Simulation summary

Crystal	Space group	System	Functional	Remark	Result	experiment
V2SO6	P4_2/mnm	-	PBE+U	-	cell parameter a 4.509 Å; unit-cell parameter c 9.035 Å	-
AgCrS2	C2/m	(001) in-plane biaxial strain of +2.4%, no out-of-plane cell relaxation	AM05	-	magnetization M 0.0 Bohr magnetons per atom	-
cubic BaZrO3	Pm-3m	-	DFT (PBEsol)	-	elastic-constant Debye temperature TD 534.6 K	Debye temperature = 544 K (from elastic constants, ultrasonic pulse echo)
AuSe	Fm-3m	-	DFT (PBE)	-	density of electronic states g(E) within roughly 0.2 eV on either side of the Fermi level 0.469 states/eV per atom	-
cubic CdS	F-43m	-	DFT (LDA)	-	average volume per atom 24 Å3/atom	volume = 24.81 Å³/atom (diffraction)
Zn2SnSiO6	R3	biaxially strained by +3% in the (11-20) plane	PET-MAD-S 1.6 (machine-learned potential)	-	average volume per atom 10 Å3/atom	-
Si4GeC3	P-43m	+2% uniaxial strain parallel to [111]	DFT (PBE)	doubtful	density of electronic states g(E) within roughly 0.2 eV on either side of the Fermi level 0.105 states/eV per atom	-
VGa3	Pm-3n	-	DFT (PBEsol)	not the ground state	enthalpy of formation 0.0 eV atom⁻¹	-
SiC	P3m1	-	DFT (PBE)	-	average volume per atom 11 Å3/atom	SiC (R3m): volume = 10.34 Å³/atom (diffraction)
HfZrO4	Cmmm	+1% uniaxial strain parallel to [100]	DFT (PBEsol)	-	average volume per atom 13 Å3/atom	-
InAl2N3	Cm	(100) in-plane biaxial strain of +1.6%, no out-of-plane cell relaxation	PET-OMat-S+D3(BJ) (machine-learned potential)	-	E_strained − E_unstrained 7.477 meV atom⁻¹; average in-plane stress (tensile positive) 6.016 GPa	-
beta-H2CoO2	-	(0001) in-plane biaxial strain of -1.5%, no out-of-plane cell relaxation	LDA+U	-	spin polarization near EF -100 %; highest spin moment of any atom 2.652 μ_B	-
LiBSe2	Cm	-	PBE0	doubtful: the step to a band edge, which was taken from another method's bands, may not hold here	calculated electronic band gap 0.9 eV	-
Pb4ZrO6	R-3c	-	DFT (PBEsol)	-	hole effective mass (harmonic mean over directions) 0.855 m₀	-
CuAu-ordered GaAlAs2	P-4m2	+1% uniaxial strain along [001]	DFT (LDA)	-	avg. transverse strain εT -0.320 %	-
Sn3GeO8	Immm	biaxially strained by +1% in the (100) plane	DFT (PBEsol)	-	average volume per atom 12 Å3/atom	-